DFT results

crystal, symmetry, case, functional, result, measured
gadolinium(III) sulfide (Gd2S3), P-4m2, -, DFT-PBE, maximum on-site magnetic moment 6.91 μ_B; spontaneous magnetization 0.00 T; E(lowest non-FM order) − E(FM) -1.4 meV per magnetic atom, -
V6O13, Cm, -, DFT-r2SCAN, maximum on-site magnetic moment 1.04 μ_B; spontaneous magnetization 0.21 T; absolute DOS spin polarization at E_F 100 %; E(lowest non-FM order) − E(FM) 9 meV per magnetic atom, -
Y6UO12, R-3, -, DFT-r2SCAN, heat of formation -3.83 eV atom⁻¹, -
WMo2Se6, P-62m, -, r2SCAN+D4, magnetic moment per atom 0.00 Bohr magnetons per atom, -
BaNi2GeP, Pnma, -, r2SCAN+rVV10, magnetic moment per atom 0.00 Bohr magnetons per atom, -
NbNiB, P-62m, -, DFT-r2SCAN, volume 11.1 Å³/atom, NbNiB (Cmcm): volume = 11.41 Å³/atom (diffraction)
Ba3TiRe2O9, Amm2, -, r2SCAN+U, density ρ 8.28 g/cm^3, -
yttrium monobromide (YBr), C2/m, -, r2SCAN+rVV10, magnetic moment per atom 0.14 Bohr magnetons per atom, -
VSiF6, Fm-3m, -, r2SCAN+U, volume 13.3 Å³/atom, -
RbAgBr2, R-3m, nonmagnetic calculation, r2SCAN+rVV10, heat of formation -1.04 eV atom⁻¹, -
Tl2Sn3Se4, Cm, -, DFT-r2SCAN, density ρ 6.81 g/cm^3; formation energy with respect to competing phases 32 meV per atom; energy of cohesion 3.10 eV atom⁻¹; DOS at E_F 0.00 per eV per atom, -
CsCoFeO4, P63, transition: Curie, LDA force theorem, Curie–Weiss temperature from the magnetic force theorem -1838 K; magnon bandwidth from the magnetic force theorem 475 meV, -